Simulation summary

1. Be$_2$SrP$_2$ (P$\bar{3}$m1): LAK mean atomic volume 18 Å3/atom
2. Cu2HgSnTe4 (I-42m): r2SCAN+rVV10 mean atomic volume 30 Å3/atom
3. V$_3$Ni$_3$Li$_4$Sb$_2$O$_{16}$ (Cm): r2SCAN+U mean atomic volume 10 Å3/atom
4. Y$_2$CSe (P6$_3$/mmc): r2SCAN mean atomic volume 20 Å3/atom
5. MgTiN2 (R-3m): r2SCANh mean atomic volume 10 Å3/atom
6. β-AlNaO$_2$: r2SCAN mean atomic volume 12 Å3/atom
7. Mn$_4$ScCaSi$_4$ (P4/mmm): r2SCAN mean atomic volume 16 Å3/atom
8. HfGeO4 (I41/amd): r2SCAN mean atomic volume 12 Å3/atom; vs lab value: HfGeO4 (I41/a): volume = 10.34 Å³/atom (diffraction)
9. NiNb2O6 (P42/mnm): r2SCAN mean atomic volume 11 Å3/atom; vs lab value: NiNb2O6 (Pbcn): volume = 11.16 Å³/atom (diffraction)
10. Hf$_2$BiNaO$_6$ (Imm2): HSE06 mean atomic volume 13 Å3/atom
11. Ti4GeC2 (Cmcm): r2SCAN mean atomic volume 13 Å3/atom
12. GaScO$_3$ (P6$_3$cm): r2SCAN mean atomic volume 11 Å3/atom
13. NaBC (P6$_3$/mmc): r2SCAN mean atomic volume 9 Å3/atom
14. CdInAlSe4 (I-4): r2SCAN mean atomic volume 28 Å3/atom
15. Ga$_2$Sr$_3$O$_6$ (P2$_1$/c): r2SCAN0 mean atomic volume 16 Å3/atom
16. AlInMgS$_4$ (I$\bar{4}$): r2SCAN+rVV10 mean atomic volume 24 Å3/atom